compound, symmetry, system, theory, result, experiment
MgCd₂Se₃, Cmc2₁, temperature: 300, r²SCAN+rVV10, lattice thermal conductivity along [001] at 300 K obtained by solving the BTE with r2SCAN force constants 4.16 W/m-K, -
Mg₄GeN₄, P-1, temperature: 300, r2SCAN, lattice thermal conductivity along [001] at 300 K obtained by solving the BTE with r2SCAN force constants 13.15 W/m-K, -
AgGaSnS₄, I-4, temperature: 300, r²SCAN+rVV10, lattice thermal conductivity along [001] at 300 K obtained by solving the BTE with r2SCAN force constants 1.48 W/m-K, -
ZnAlON, Pmn2₁, temperature: 300, r2SCAN, lattice thermal conductivity along [001] at 300 K obtained by solving the BTE with r2SCAN force constants 36.27 W/m-K, -
ordered Mg₀.₈Hg₀.₂S, Cmc2₁, temperature: 300, r2SCAN, lattice thermal conductivity along [001] at 300 K obtained by solving the BTE with r2SCAN force constants 5.19 W/m-K, -
CaBi2Se4, Pnma, temperature: 300, r2SCAN, lattice thermal conductivity along [001] at 300 K obtained by solving the BTE with r2SCAN force constants 0.54 W/m-K, -
ordered Mg₀.₈Cd₀.₂Se, I-4, temperature: 300, r²SCAN+rVV10, lattice thermal conductivity along [001] at 300 K obtained by solving the BTE with r2SCAN force constants 6.47 W/m-K, -
scheelite-type LuVO4, I41/a, "temperature: 300, grain: 20", r2SCAN, lattice thermal conductivity along [001] at 300 K obtained by solving the BTE with r2SCAN force constants 5.42 W/m-K, "LuVO4 (zircon type, I41/amd): thermal conductivity = 9.77 W/(m K) (along c)"
ScAlCO, R-3m, "temperature: 300, grain: 20", r2SCAN, lattice thermal conductivity along [001] at 300 K obtained by solving the BTE with r2SCAN force constants 17.10 W/m-K, -
Mg₂CdS₃, Cmc2₁, temperature: 300, r²SCAN+rVV10, lattice thermal conductivity along [001] at 300 K obtained by solving the BTE with r2SCAN force constants 9.39 W/m-K, -
chalcopyrite silver aluminum sulfide, I-42d, temperature: 300, r2SCAN, lattice thermal conductivity along [001] at 300 K obtained by solving the BTE with r2SCAN force constants 1.08 W/m-K, -
Ag₂MgGeS₄, Pc, temperature: 300, r2SCAN, lattice thermal conductivity along [001] at 300 K obtained by solving the BTE with r2SCAN force constants 0.65 W/m-K, -
CuIn₅Se₄S₄, C2, temperature: 300, r2SCAN, lattice thermal conductivity along [001] at 300 K obtained by solving the BTE with r2SCAN force constants 3.70 W/m-K, -
hexagonal yttrium oxysulfide, P-3m1, temperature: 300, r2SCAN, lattice thermal conductivity along [001] at 300 K obtained by solving the BTE with r2SCAN force constants 12.54 W/m-K, -
AgZnInTe₃, I-42d, temperature: 300, r2SCAN, lattice thermal conductivity along [001] at 300 K obtained by solving the BTE with r2SCAN force constants 1.94 W/m-K; r2SCAN gain in phonon thermal conductivity at 300 K with all elements monoisotopic 0.5 %, -
ZnAl₂GeN₄, Pmn2₁, temperature: 300, r2SCAN, lattice thermal conductivity along [001] at 300 K obtained by solving the BTE with r2SCAN force constants 77.98 W/m-K, -
GaAl₂P₃, Imm2, temperature: 300, r2SCAN, lattice thermal conductivity along [001] at 300 K obtained by solving the BTE with r2SCAN force constants 42.00 W/m-K, -
MgTe, F-43m, temperature: 300, r2SCAN, lattice thermal conductivity along [001] at 300 K obtained by solving the BTE with r2SCAN force constants 18.08 W/m-K, -
ScSbS₃, Pnma, temperature: 300, r²SCAN+rVV10, lattice thermal conductivity along [001] at 300 K obtained by solving the BTE with r2SCAN force constants 1.14 W/m-K, -
SrGeTeO₆, P312, temperature: 300, r2SCAN, lattice thermal conductivity along [001] at 300 K obtained by solving the BTE with r2SCAN force constants 5.82 W/m-K, -
Cu₂ZnSnS₄ (CZTS), I-42m, temperature: 300, r2SCAN, lattice thermal conductivity along [001] at 300 K obtained by solving the BTE with r2SCAN force constants 9.33 W/m-K, "thermal conductivity = 3 W/(m K) (300 K, measured total conductivity of a poor electrical conductor)"
ScInS₃, I4₁/amd, temperature: 300, r2SCAN, lattice thermal conductivity along [001] at 300 K obtained by solving the BTE with r2SCAN force constants 3.31 W/m-K, -
LaVN3, P21/c, temperature: 300, r2SCAN, lattice thermal conductivity along [001] at 300 K obtained by solving the BTE with r2SCAN force constants 4.98 W/m-K, -
CdZn₂O₃, Cmc2₁, temperature: 300, r2SCAN, lattice thermal conductivity along [001] at 300 K obtained by solving the BTE with r2SCAN force constants 13.52 W/m-K, -
SrAl₂SiO₃N₂, P2₁2₁2₁, -, r2SCAN, lattice thermal conductivity along [001] at 300 K obtained by solving the BTE with r2SCAN force constants 2.21 W/m-K, -
Ba₂(CN₂)F₂, Cmce, temperature: 300, r2SCAN, lattice thermal conductivity along [001] at 300 K obtained by solving the BTE with r2SCAN force constants 2.87 W/m-K, -
indium antimonide-I, -, temperature: 300, r²SCAN+rVV10, lattice thermal conductivity along [001] at 300 K obtained by solving the BTE with r2SCAN force constants 15.75 W/m-K, "thermal conductivity = 18 W/(m K) (1e+17 carriers per cm³, 273 K, n-type)"
3R-copper aluminum oxide, -, -, r2SCAN, "lattice thermal conductivity along [001] at 300 K obtained by solving the BTE with r2SCAN force constants 74.78 W/m-K; MFP below which phonons contribute 50% of κ_lat at 300 K (r²SCAN, BTE) 83.4 nm; r2SCAN-BTE orientationally averaged lattice thermal conductivity at 300 K in the isotopically pure limit 63.33 W/m-K; 4-phonon to total scattering rate ratio for heat-carrying modes (phonon BTE, r2SCAN, 300 K) 9.1 %; lattice thermal conductivity along the most conductive direction at 300 K (r2SCAN) 74.78 W/m-K", "thermal conductivity = 3.5 W/(m K) (delafossite, 298 K)"
InSbSe, Pnma, temperature: 300, r²SCAN+rVV10, lattice thermal conductivity along [001] at 300 K obtained by solving the BTE with r2SCAN force constants 1.36 W/m-K, -
cubic spinel CuIn₅S₈, -, temperature: 300, r²SCAN+rVV10, lattice thermal conductivity along [001] at 300 K obtained by solving the BTE with r2SCAN force constants 4.26 W/m-K, -
ordered Ga₀.₂Al₀.₈Sb, I-4, temperature: 300, r2SCAN, lattice thermal conductivity along [001] at 300 K obtained by solving the BTE with r2SCAN force constants 39.23 W/m-K; r2SCAN gain in phonon thermal conductivity at 300 K with all elements monoisotopic 2.2 %, -
ordered Mg₀.₂₅Cd₀.₇₅Te, I-42m, "temperature: 300, grain: 20", r2SCAN, lattice thermal conductivity along [001] at 300 K obtained by solving the BTE with r2SCAN force constants 4.41 W/m-K, -